First-principles data

At the r²SCAN+rVV10 level, CS2 (P42/mnm) (at 1 GPa) shows a volume per atom of 23.5 Å^3/atom.
According to PET-OMat-S (machine-learned potential), Fe<sub>2</sub>Co<sub>2</sub>In (R-3m) has a bulk modulus of 149 GPa.
According to DFT (r2SCAN), Mg<sub>4</sub>Pt<sub>3</sub>Al (P4/mmm) has a formation enthalpy of -0.73 eV/atom.
According to DFT (PBEsol), NiAs-type ZrTe (P63/mmc) has a DOS near E<sub>F</sub> (about ±0.2 eV) of 0.358 states/eV per atom.
At the r²SCAN+rVV10 level, C<sub>10</sub>H<sub>8</sub>N<sub>2</sub>S<sub>2</sub> (P2<sub>1</sub>/c) (under an applied pressure of 3 GPa) shows a m<sub>e</sub>* of 1.10 m_e.
According to DFT (r2SCAN), CV2 (P-3m1) has a DOS near E<sub>F</sub> (about ±0.2 eV) of 0.418 states/eV per atom and an average Fermi velocity of 2.375 10⁵ m/s.
According to hybrid DFT (HSE06), Sc4Ir3 (R-3m) (+1% uniaxial strain along [11-20]) has a calculated energy gap of 0.00 eV.
At the DFT (r2SCAN) level, TiIrCu<sub>4</sub> (F-43m) shows a formation enthalpy of -0.19 eV/atom.
At the DFT (r2SCAN) level, ordered HgS<sub>0.25</sub>Se<sub>0.75</sub> (Pmm2) shows a formation enthalpy of -0.24 eV/atom.
At the PET-OMat-S (machine-learned potential) level, CrV<sub>2</sub>WN<sub>4</sub> (P-6m2) shows a volume per atom of 9.0 Å^3/atom.
As measured, C6H20Cl2N2O10 (C2/c) has a = 16.86, b = 7.266, c = 14.453 Å (single crystal, 150 K, single-crystal X-ray diffraction, on the paper's own axes). At the rVV10 level, C<sub>6</sub>H<sub>20</sub>Cl<sub>2</sub>N<sub>2</sub>O<sub>10</sub> (C2/c) shows a unit-cell parameter a of 16.83 Å, a unit-cell parameter b of 7.159 Å, a unit-cell edge length c of 13.64 Å, a density ρ of 1.730 g cm⁻³, a ⟨d<sub>NN</sub>⟩ of 1.167 Å and an interaxial angle β in the conventional cell of 124.9 deg.
At the PET-OMat-S (machine-learned potential) level, TiMoCo<sub>3</sub>Ga<sub>3</sub> (P-4m2) shows a lowest ω<sub>opt</sub>(Γ) (< 0 if imaginary) of 68.59 cm⁻¹.
According to BEEF-vdW, orthorhombic WB (uniaxially strained by +1.6% along [010], zero transverse strain) has a DOS near E<sub>F</sub> (about ±0.2 eV) of 0.432 states/eV per atom, an average Fermi velocity of 6.235 10⁵ m/s, an E(ε) − E(0) of 4.036 meV atom⁻¹ and a stress along the uniaxial loading direction (positive for tension) of 7.472 GPa.
At the DFT (r2SCAN) level, Sr<sub>3</sub>PtIn<sub>3</sub>Sn<sub>2</sub> (P-62m) shows a unit-cell parameter a of 7.819 Å, a unit-cell edge length c of 4.727 Å, a density ρ of 6.898 g cm⁻³, a ⟨d<sub>NN</sub>⟩ of 3.059 Å, a shortest Pt–neighbor distance in the first coordination shell of 2.967 Å and a longest Pt bond length in the first coordination shell of 3.160 Å.
At the DFT (PBEsol) level, LiAgGaBO<sub>4</sub> (I-4) shows a calculated minimum direct band gap of 2.250 eV.
According to r²SCAN+D3(BJ), V<sub>2</sub>Hf<sub>2</sub>S<sub>5</sub>Se<sub>3</sub> (Pm) has a DOS near E<sub>F</sub> (about ±0.4 eV) of 0.389 states/eV per atom, a spin polarization ratio near the Fermi energy of 76.79 % and a largest single-site spin moment (m<sub>max</sub>) of 1.333 μB.